Simulation summary

GGA-PBEsol predicts that zinc metasilicate [R32, No. 155] (-1.5% biaxial strain parallel to (0001), zero out-of-plane strain) (remark: without LO-TO splitting) has a highest optical phonon frequency at Γ of 825 1/cm.

GGA-PBEsol predicts that X2 phase yttrium orthosilicate (remark: doubtful) has a hole effective mass mh* harmonically averaged over directions of 1.951 m0.

GGA-PBEsol gives FeK₂Se₂ [Ibam, No. 72] a Hill shear modulus of 10.96 GPa, an E_Hill of 28.66 GPa, a maximum local spin moment of 3.225 μB, a ν_VRH of 0.307, a longitudinal sound speed in the polycrystalline material of 3.371 km s⁻¹ and a transverse wave speed cT in a polycrystalline solid of 1.779 km s⁻¹.

GFN1-xTB (tight binding) gives BAl₄P₄As [I4̄, No. 82] a B0 of 80 GPa.

HSE gives Ni₂PtCo₃FeMn [P2/m, No. 10] (+3.6% biaxial strain parallel to (001), zero out-of-plane strain) a total magnetic moment per atom of 1.90 μB per atom.

HISS gives Cu₂ZnO₃ [Cmmm, No. 65] a calculated band-gap energy of 0.00 eV.

HSE gives PbSnPd₆In₄ [C2/m, No. 12] a heat of formation of -0.62 eV/atom.

LDA gives cubic perovskite SrFeO3 [Pm-3m] (spins up-up-down) a maximum local spin moment of 2.582 μB and a total energy with respect to the ferromagnetically initialised state of 244.0 meV per Fe atom. Measurements on SrFeO3 (perovskite, Pm-3m) find an ordered moment of 2.7 μB (for Fe, 77 K, helical spin structure).

PET-OMat-S (machine-learned potential) gives Ni3GeSi2 [Pmm2] (remark: doubtful) a volume of 12.1 Å3/atom.

GGA-PBEsol gives AlMnSi [Pnma, No. 62] (remark: doubtful) a me* of 1.25 m0.

HSE gives CoMoNb [Cm, No. 8] a volume of 14.5 Å3/atom.

PET-MAD-S 1.6 (machine-learned potential) predicts that TiMgN₂ [I4₁/amd, No. 141] has a lowest optical phonon frequency at Γ (imaginary shown as negative) of 104.4 1/cm.

mBJ predicts that aluminum nitride [R3m, No. 160] has a calculated lowest direct bandgap of 5.362 eV. In the lab, AlN (F-43m) shows a smallest direct gap of 5.93 eV (film, spectroscopic ellipsometry).

HSE gives PbSn₃MgSe₅ [Cm, No. 8] (uniaxial strain ε = +1% along [001]) a volume of 26.7 Å3/atom.

SOGGA11 gives InAl3AsSb3 [Pmm2] a volume of 29.0 Å3/atom.

GW (G0W0@r²SCAN) predicts that aluminum chloride [P2₁/c, No. 14] (P = 8 GPa) has a calculated band-gap energy of 6.53 eV.

r²SCAN predicts that AgMg₃Nb₆ [Amm2, No. 38] (fixed Nb₆AgHg₃ cell) has a D(E) averaged from about 0.2 eV below to about 0.2 eV above EF of 0.711 states/eV per atom, a Hill shear modulus of 43.38 GPa, an E_Hill of 113.6 GPa, a ν_VRH of 0.309, a longitudinal sound speed in the polycrystalline material of 4.905 km s⁻¹ and a transverse wave speed cT in a polycrystalline solid of 2.578 km s⁻¹.

GGA-PBEsol predicts that Au₇Nb [Fm3̄m, No. 225] (remark: doubtful: the cells may be in different spin or electronic states, so their differences needn't come from the stated change) has a Hill shear modulus of 23.72 GPa, an E_Hill of 68.14 GPa, a single-crystal elastic constant C11 of 197.0 GPa, a single-crystal elastic constant C12 of 168.5 GPa and a single-crystal elastic constant C44 of 33.44 GPa.

MVS predicts that Hg₂GeSiAs₄ [Fmm2, No. 42] has a D(E) averaged from about 0.2 eV below to about 0.2 eV above EF of 0.032 states/eV per atom.

GGA-PBEsol predicts that Mg2TaN3 [C2/c] (+1.5% uniaxial strain along [010], other dimensions held) has a calculated band-gap energy of 1.56 eV.

HSE predicts that CrRbSe₂O₈ [P3̄, No. 147] (fixed RbCrS₂O₈ cell) has an average nearest-neighbour interatomic distance of 1.768 angstrom and a mean distance d_avg of the 4 nearest atoms from the Se site of 1.637 angstrom.

LDA predicts that Cd₅MgTe₆ [C222, No. 21] has a calculated lowest direct bandgap of 0.696 eV.

GGA-PBEsol gives BiPu₄Sb₃ [Pm3̄m, No. 221] a calculated band-gap energy of 0.00 eV.

PBEsol+DMFT gives TiAg [Pm-3m] a maximum PM-phase persistent d-shell moment of 0.779 μB, a largest instantaneous d-electron local moment of 1.819 μB and a mass enhancement m*/m of 1.781.